| Compound | Symmetry | System | Theory | Remark | Result | measured |
|---|---|---|---|---|---|---|
| lanthanum lutetium oxide (LaLuO3) | P3m1 | uniaxial [0001] strain of -1% | GGA-PBEsol | - | strain-induced change in total energy 0.599 meV per atom; σ (uniaxial, tension positive) -1.124 GPa | - |
| mercury zinc sulfide (HgZnS2) | R3m | ε_biax = -0.8% in the (11-20) plane | GGA-PBE | - | strain-induced change in total energy 0.951 meV per atom; average in-plane normal stress (+ tensile, − compressive) -0.823 GPa | - |
| cadmium zinc chloride (CdZnCl4) | - | ultrathin sheet | DFT-LDA | - | ionization energy 8.16 eV | - |
| tin strontium titanium oxide (SnSrTi2O6) | P4mm | - | GGA-PBEsol | without LO-TO splitting | ω_max(Γ) 798 cm-1 | - |
| AlBiIn3P3 | Amm2 | - | DFT-LDA | - | average DOS within approximately ±0.2 eV of the Fermi level 0.240 states/eV per atom | - |
| SSe2TeTi2 | P3m1 | under an applied pressure of 8 GPa | PBE+D3(BJ) | - | average volume per atom 18.8 Å³/atom | - |
| intermetallic Zr5CuPb3 | P63/mcm | ε_biax = +0.5% in the (0001) plane | EAM (force field) | doubtful: it relaxed to a cell whose proportions differ from the given one's by over 8% | strain-induced change in total energy 0.284 meV per atom; average in-plane normal stress (+ tensile, − compressive) 0.337 GPa | - |
| CdCu3S3Se | Amm2 | - | PBE+D3(BJ) | doubtful: it includes the strain energy of another functional's geometry | formation energy -0.22 eV atom⁻¹ | - |
| Al | Fm-3m | - | SevenNet-l3i5 (machine-learned potential) | - | average volume per atom 16.5 Å³/atom | volume 16.41 Å³/atom (diffraction) |
| MgAgAs-type ErNiSb | - | - | GGA-PBE | - | average band velocity magnitude at EF 0.350 10⁵ m/s; maximum atom-resolved spin moment 2.598 μ_B | - |
| intermetallic Co2Cu2InGa | P-6m2 | - | DFT-LDA | - | N(EF) 0.708 states/eV per atom; spin polarization near EF -38.13 %; maximum atom-resolved spin moment 0.949 μ_B | - |
| AsClGaLi | I212121 | - | HSE06@PBE | doubtful: the step to a band edge, which was taken from another method's bands, may not hold here | calculated min. direct gap 1.884 eV | - |
| intermetallic MnFe4Co3 | Cmm2 | ε_biax = -1.5% in the (001) plane | MACE-MPA-0 (machine-learned potential) | - | strain-induced change in total energy 5.558 meV per atom; average in-plane normal stress (+ tensile, − compressive) -5.271 GPa | - |
| barium hafnium zirconium oxide (Ba3HfZr2O9) | P4/mmm | - | mBJ | - | conduction-band effective mass 0.64 m_0 | - |
| FeH4O4Pt | P2/m | in the unit cell of H4FeNiO4 | r²SCAN+rVV10 | - | average DOS within approximately ±0.2 eV of the Fermi level 0.197 states/eV per atom; spin polarization near EF -3.42 %; maximum atom-resolved spin moment 3.466 μ_B | - |
| rock-salt MgSe | Fm-3m | +1.5% uniaxial strain along [110] | GGA-PBEsol | - | strain-induced change in total energy 1.433 meV per atom; σ (uniaxial, tension positive) 1.493 GPa | - |
| tungsten molybdenum oxide (WMoO6) | P4/mmm | - | SevenNet-0 (machine-learned potential) | - | modulus of rigidity (Hill average) 109.8 GPa; isotropic Young's modulus in the Voigt–Reuss–Hill (VRH) scheme 281.6 GPa; stiffness matrix element C11 559.6 GPa; stiffness matrix element C12 46.54 GPa; stiffness matrix element C13 43.71 GPa; stiffness matrix element C33 552.3 GPa | - |
| intermetallic FeMn3 | Pm-3m | - | WC | doubtful | average DOS within approximately ±0.2 eV of the Fermi level 1.542 states/eV per atom; average band velocity magnitude at EF 2.976 10⁵ m/s | - |
| intermetallic CuCoNi2 | F-43m | - | r²SCAN | - | net magnetic moment μ 0.75 μB per atom | - |
| Ga3Al3NAs5 | Pmm2 | - | MACE-MPA-0 (machine-learned potential) | - | modulus of rigidity (Hill average) 30.35 GPa; isotropic Young's modulus in the Voigt–Reuss–Hill (VRH) scheme 79.95 GPa; polycrystalline Poisson's ratio ν (Hill average) 0.317; estimated Vickers hardness (empirical correlation) 4.583 GPa; longitudinal sound speed in the polycrystalline material 5.072 km/s; transverse sound velocity vt of the polycrystalline aggregate 2.625 km/s | - |
| intermetallic NbRh | P4/mmm | - | GGA-PBEsol | - | product of resistivity and electron mean free path in the ab plane 5.694 10⁻¹⁶ Ω m²; ρλ along the c-axis 5.519 10⁻¹⁶ Ω m² | - |
| ReSSe | R3m | - | DFT-LDA | - | average DOS within approximately ±0.2 eV of the Fermi level 0.661 states/eV per atom; average band velocity magnitude at EF 3.624 10⁵ m/s | - |
| C3Ge4Si4Sn3 | R3m | - | r²SCAN+rVV10 | - | average DOS within approximately ±0.4 eV of the Fermi level 0.249 states/eV per atom | - |
| intermetallic MnCoNi2 | F-43m | - | GGA-PBE | doubtful | average DOS within approximately ±0.2 eV of the Fermi level 1.378 states/eV per atom | - |